Computed values

In experiments on unstrained Mg2Si (Fm-3m), the volume is 21.22 Å³/atom (diffraction). When antifluorite Mg2Si (-2.25% biaxial strain in the (001) plane) is calculated with PBEsol+D3(BJ), the volume is 20.0 Å³/atom.